Simulation summary

compound; symmetry; case; experimental value; theory; result
TiAuGa; F-43m; with the lattice vectors of HfAuGa; -; MS2; computed Eg^dir 0.876 eV
Mg2CoZn3; R-3m; -; -; PET-OMat-S (machine-learned potential); bulk modulus 79 GPa
Ta5Mo; P-1; -; -; LDA; D(E) averaged from about 0.4 eV below to about 0.4 eV above EF 1.106 states/eV per atom
Rb2H2S; C2/c; -; -; PBEsol; "lowest optical phonon frequency at Γ (imaginary shown as negative) -116.5 cm-1; relative permittivity εr (electronic contribution, averaged over directions) 3.489; static refractive index n(0) averaged over directions 1.868"
AlB4P3As2; R3m; -; -; PBEsol; "elastic constant C44 72.76 GPa; Poisson's ratio (Hill) 0.210; empirically predicted hardness HV 13.85 GPa; longitudinal acoustic velocity (polycrystalline average) 8.186 km/s; transverse sound velocity vt of the polycrystalline aggregate 4.960 km/s; θD from elastic constants 678.1 K"
Rb2K2BeAsP; R3m; -2% uniaxial strain along [11-20]; -; PET-OMat-S (machine-learned potential); "energy difference ΔE with respect to the unstrained lattice 1.063 meV/atom; stress along the uniaxial loading direction (positive for tension) -0.461 GPa"
KSbSe2; C2/c; with the lattice vectors of KSbS2; -; BEEF-vdW; computed Eg^dir 1.206 eV
Al2O3; Pbcn; -; Al2O3 (R-3c): volume 8.50 Å³/atom (diffraction); SCAN+rVV10; atomic volume 8.2 A^3/atom